Within HSEsol, Cu2HgSnTe2Se2 (space group C2, No. 5) is found to have a mean atomic volume of 26.5 Å³ per atom.
Rb2GeSe3 (space group C2/m, No. 12) was studied in r2SCAN meta-GGA, where its mean atomic volume equals 34.9 Å³ per atom. Experiment gives Rb2GeSe3 (C2/m) a volume of 33.99 Å³/atom (diffraction).
MoSBr (space group F-43m, No. 216) was studied in r2SCAN meta-GGA, where its mean atomic volume equals 21.0 Å³ per atom.
intermetallic SrPd2Zn2 (space group I4/mmm, No. 139) was studied in r2SCAN meta-GGA, where its mean atomic volume equals 19.9 Å³ per atom.
CuAlGeSe4 (space group I-4, No. 82) was studied in r2SCAN meta-GGA, where its mean atomic volume equals 23.4 Å³ per atom.
Within r2SCAN+rVV10, niobium molybdenum selenide (NbMoSe4) (space group P-6m2, No. 187) is found to have a mean atomic volume of 21.4 Å³ per atom.
inverse spinel Zn2SnO4 (space group Imma) was studied in r2SCAN+rVV10, where its mean atomic volume equals 11.5 Å³ per atom.
Within r2SCAN+rVV10, 3R-InSe is found to have a mean atomic volume of 29.4 Å³ per atom.
Mn5Si3-type Y5Si3 was studied in r2SCAN+rVV10, where its mean atomic volume equals 24.6 Å³ per atom.
Within r2SCAN meta-GGA, NbNiOs (space group P63/mmc) is found to have a mean atomic volume of 13.9 Å³ per atom.
Within r2SCAN meta-GGA, intermetallic CaAcIn2 (space group Fm-3m, No. 225) is found to have a mean atomic volume of 31.9 Å³ per atom.
Within HSE06+D3, Ag2HgSiSe4 (space group I-42m, No. 121) is found to have a mean atomic volume of 24.7 Å³ per atom.